Calculated properties

Calculations on GaAl3PSb3 [R3m] with r2SCAN+rVV10 yield a volume of 26.9 Å³ per atom.
Calculations on ordered RbCl0.8I0.2 [C2/m, No. 12] with DFT-r2SCAN yield a volume of 38.8 Å³ per atom.
With SevenNet-0 (machine-learned potential), we obtain for Au5Cu4 [I4/mmm, No. 139] a volume of 15.4 Å³ per atom.
With DFT-r2SCAN, we obtain for ordered Cd0.5Zn0.5Se [Pmn2_1, No. 31] a volume of 25.5 Å³ per atom.
Calculations on Ta6Nb [R-3] with SevenNet-0 (machine-learned potential) yield a volume of 18.3 Å³ per atom.
Calculations on beta-V2O5 [P21/m] with PET-OMAD-S+D3(BJ) (machine-learned potential) yield a volume of 10.9 Å³ per atom. Measurements on V2O5 (Pmmn) find a volume of 12.80 Å³/atom (292 K, diffraction).
Calculations on AlNi2Tm2 [Immm, No. 71] with PET-OMat-S (machine-learned potential) yield a volume of 18.1 Å³ per atom.
Calculations on GaMn2V [Fm-3m, No. 225] with DFT-r2SCAN (remark: doubtful) yield a volume of 13.8 Å³ per atom. When it is measured, the volume is 14.15 Å³/atom (diffraction).
Calculations on ordered Ag4Al0.5Ga2.5 [Pm, No. 6] with PET-MAD-S 1.6 (machine-learned potential) yield a volume of 17.0 Å³ per atom.
Calculations on ZrNbSb [Pnma] with DFT-r2SCAN yield a volume of 21.0 Å³ per atom.
Calculations on ZnTaNO2 [I4/mcm] with DFT-r2SCAN yield a volume of 11.4 Å³ per atom.
With DFT-PBEsol, we obtain for ordered ZrIrSi0.5Ge0.5 [Pmn2_1, No. 31] a volume of 16.1 Å³ per atom.
Calculations on As2SSc6 [C2/m, No. 12] with PET-OMat-S (machine-learned potential) yield a volume of 20.5 Å³ per atom.
Calculations on PdTa4 [Fmmm, No. 69] with DFT-PBEsol yield a volume of 17.0 Å³ per atom.
Calculations on BiPtSb [P2_13, No. 198] with DFT-r2SCAN yield a volume of 24.4 Å³ per atom.
Calculations on Co4Ir2TaV3 [Amm2, No. 38] with DFT-r2SCAN yield a volume of 12.5 Å³ per atom.